{"compound": "S2As2O9", "space_group": "P2_1/c", "method": "r2SCAN+D3(BJ)", "lattice parameter along the a axis [Å]": 6.705, "b [Å]": 6.592, "unit-cell parameter c [Å]": 16.26, "volumetric mass density [g cm⁻³]": 3.315, "⟨d_NN⟩ [Å]": 1.542, "angle β between the conventional lattice vectors a and c [degrees]": 93.36}
{"compound": "Ti2GeN", "space_group": "P6_3/mmc", "method": "DFT (r2SCAN)", "lattice parameter along the a axis [Å]": 3.029, "unit-cell parameter c [Å]": 12.87, "volumetric mass density [g cm⁻³]": 5.922, "⟨d_NN⟩ [Å]": 2.248}
{"compound": "Ge6S3Se2Te", "space_group": "Cm", "system": "+2.4% (001) biaxial strain", "method": "DFT (PBEsol)", "lattice parameter along the a axis [Å]": 13.13, "b [Å]": 3.983, "unit-cell parameter c [Å]": 11.19, "volumetric mass density [g cm⁻³]": 5.103, "⟨d_NN⟩ [Å]": 2.586, "shortest center-to-vertex distance in the S coordination polyhedron [Å]": 2.481}
{"compound": "CdCN2", "space_group": "R-3m", "system": "-2.4% (0001) biaxial strain", "measured": "unstrained CdCN2 (R-3m): a = 3.532, c = 14.555 Å (diffraction)", "method": "hybrid DFT (HSE06)", "lattice parameter along the a axis [Å]": 3.492, "unit-cell parameter c [Å]": 14.74, "volumetric mass density [g cm⁻³]": 4.880, "⟨d_NN⟩ [Å]": 1.509, "shortest center-to-vertex distance in the N coordination polyhedron [Å]": 1.224, "d_max from N to its first coordination shell [Å]": 1.224}